Computed values

| crystal | symmetry | system | measured | theory | remark | result |
|---|---|---|---|---|---|---|
| BaGe7P12 | R-3 | - | - | r2SCAN+rVV10 | - | net magnetic moment 0.00 μB/atom |
| ZnSn(BO3)2(0001) surface | R-3, No. 148 | - | - | the study of adsorption in HSE06+D4 (starting from r2SCAN's structures) | at this coverage | adsorption energy of OH by HSE06+D4 2.25 eV |
| alpha-Cu3V2O8 | P-1 | - | volume = 11.98 Å³/atom (diffraction) | DFT-r2SCAN | - | volume 11.9 Å³/atom |
| SbTe2F6(111) surface | P-1, No. 2 | - | - | r2SCAN+rVV10 | - | ionization energy 7.53 eV |
| MgMnZr2O6 | R3, No. 146 | - | - | r2SCAN+U | - | shear modulus 67 GPa; Young's modulus 176 GPa |
| ScRh2Tl(100) surface | Fm-3m, No. 225 | - | - | DFT-r2SCAN | - | surface energy 1.71 J/m2 |
| Ru2Ir | Cmcm | - | - | DFT-r2SCAN | - | density 15.91 g/cm³; energy above competing phases 8 meV/atom; cohesive energy 6.62 eV/atom; states at Fermi level 0.77 per eV per atom |
| Y5Mo2O12(11-2) surface | C2/m, No. 12 | - | - | RPBE | on (11−2), O next to Y, H to O | energy of H2O's fragments side by side in RPBE -0.79 eV |
| MgMo2O7 (magnesium dimolybdate) | P21/c, No. 14 | V_O center | - | the study of a defect (r2SCAN, against HSE06's band edges) | - | mid-gap formation energy of an O vacancy at the oxygen-poor limit 1.39 eV |
| Sr8As5Te | I-4, No. 82 | - | - | r2SCAN+rVV10 | - | volume 30.6 Å³/atom |
| Tm2CuGe2O8 | Cm | - | - | DFT-HSE06 | - | density 7.34 g/cm³; energy above competing phases 10 meV/atom |
| CsNdS2 | P63/mmc | - | - | r2SCAN+rVV10 | - | volume 30.8 Å³/atom |
| Ac4GeSe3 | I4/mmm, No. 139 | - | - | r2SCAN+rVV10 | - | density 7.86 g/cm³; energy above competing phases -4 meV/atom; cohesive energy 5.38 eV/atom; states at Fermi level 0.37 per eV per atom |
| Cu2ZnGeSe2S2 | C2, No. 5 | elements: metals | - | DFT-r2SCAN | - | energy of the cheapest swap of two unlike atoms 0.21 eV |
| Ag8RuV7F48 | R-3, No. 148 | - | - | DFT-r2SCAN | - | density 4.14 g/cm³; energy above competing phases 0 meV/atom; cohesive energy 4.10 eV/atom |
| SrYCuTe3 | Cmcm | (010) surface | - | the study of adsorption in HSE06+D4 (starting from r2SCAN's structures) | - | adsorption energy of CO by HSE06+D4 -0.41 eV |
| orthorhombic yttrium molybdate | Pbcn, No. 60 | Zr_Y center | - | the study of a defect in HSE06 (with r2SCAN's lattice and size correction) | - | defect's donor level by HSE06, below the conduction-band bottom 0.69 eV; defect's acceptor level by HSE06, above the valence-band top 5.27 eV; defect's deepest level by HSE06, from the nearer band edge 0.69 eV |
| AuSc16Mo7O48 | Fmmm | - | - | DFT-r2SCAN | the magnetic order is undecided | largest atomic moment 0.06 μB; magnetisation 0.00 T; size of the spin polarisation at Fermi level 30 % |
| K2Cd(SeO4)2·2H2O(111) surface | P-1, No. 2 | - | - | DFT-r2SCAN | - | surface energy 0.24 J/m2 |
| α-bismuth ferrite | - | - | - | DFT-HSE06 | - | calculated least direct gap 3.43 eV |
| SrMg4Ag(102) surface | Pmma, No. 51 | - | - | DFT-r2SCAN | - | surface energy 0.71 J/m2 |
| Sc2ZrC2 | R-3m, No. 166 | - | - | DFT-r2SCAN | - | formation energy -0.74 eV/atom |
| Ti15TcS32 | Cm, No. 8 | - | - | r2SCANh | the magnetic order is undecided | net magnetic moment 0.06 μB/atom |
| ordered Sr1.875Ca0.125NbO3N | Cm, No. 8 | - | - | DFT-r2SCAN | - | formation energy -2.70 eV/atom |